{"compound": "trigonal lanthanum(III) fluoride (10-10)", "system": "terminated by F over LaF, F and F, from the bulk band edges", "method": "HSE", "ionisation energy [eV]": 9.13, "measured": "LaF3 (P-3c1): ionisation energy 11.7 eV (film, ultraviolet photoemission threshold)"}
{"compound": "Tutton salt Rb2Mn(SO4)2·6H2O (10-2)", "system": "terminated by H over H and H, from the bulk band edges", "method": "r2SCAN+U", "ionisation energy [eV]": 5.06}
{"compound": "NiAs-type MgTe", "space_group": "P63/mmc", "system": "(11-24) surface, ending in MgTe over MgTe, from the bulk band edges", "method": "r2SCAN+rVV10", "ionisation energy [eV]": 5.04}
{"compound": "AgRuO3 (10-14)", "space_group": "R-3, no. 148", "system": "terminated by O over O and RuO, from the bulk band edges", "method": "r²SCAN", "ionisation energy [eV]": 5.76}
{"compound": "B6O (hexaboron monoxide)", "space_group": "R-3m, no. 166", "system": "(0001) facet, terminated by 3 B over 3 B, from the bulk band edges", "method": "r²SCAN", "ionisation energy [eV]": 7.41}
{"compound": "Na2LiGaAs2", "space_group": "Cmce", "system": "(130) surface, ending in Na over As, Na, LiGa, As, Na and As, from the bulk band edges", "method": "HSE", "ionisation energy [eV]": 3.36}
{"compound": "Y7ScO12 (110)", "space_group": "C2/c, no. 15", "system": "terminated by YO2 over Sc2O2, from the bulk band edges", "method": "HSE", "ionisation energy [eV]": 6.33}
{"compound": "Ag2InGaS4 (101)", "space_group": "I-4, no. 82", "system": "terminated by Ag over S and Ag, from the bulk band edges", "method": "r²SCAN", "ionisation energy [eV]": 5.79}
{"compound": "Li2MgBr4", "space_group": "Cmmm", "system": "(010) surface, ending in half a plane of MgBr2 over Br, from the bulk band edges", "method": "HSE", "ionisation energy [eV]": 7.72}
{"compound": "La3CrWO6S3 (10-10)", "space_group": "P6_3/m, no. 176", "system": "terminated by half a layer of Cr over S, from the bulk band edges", "method": "HSE", "ionisation energy [eV]": 5.45}
{"compound": "Sn2H3CPO3Cl2 (01-1)", "space_group": "P-1, no. 2", "system": "terminated by SnH over Cl, from the bulk band edges", "method": "r2SCAN+rVV10", "ionisation energy [eV]": 6.03}
{"compound": "La(H2PO2)3·H2O (01-1)", "space_group": "P-1, no. 2", "system": "terminated by H over H, 2 H, P and O, from the bulk band edges", "method": "HSE", "ionisation energy [eV]": 7.20}
{"compound": "LiBa3Ru2O9 (001)", "space_group": "Cmcm, no. 63", "system": "terminated by BaO3 over Ru, from the bulk band edges", "method": "r²SCAN", "ionisation energy [eV]": 4.53}
{"compound": "X2-yttrium monosilicate (001)", "system": "terminated by Y over O and O, from the bulk band edges", "method": "r²SCAN", "ionisation energy [eV]": 5.87}
{"compound": "TlYTe2", "space_group": "R-3m", "system": "(01-12) surface, ending in Te over TlY, from the bulk band edges", "method": "r2SCAN+rVV10", "ionisation energy [eV]": 4.88}
{"compound": "Rb2LiGaF6 (11-20)", "space_group": "R-3m, no. 166", "system": "terminated by 2 F over Rb2LiGaF2, from the bulk band edges", "method": "r²SCAN", "ionisation energy [eV]": 8.86}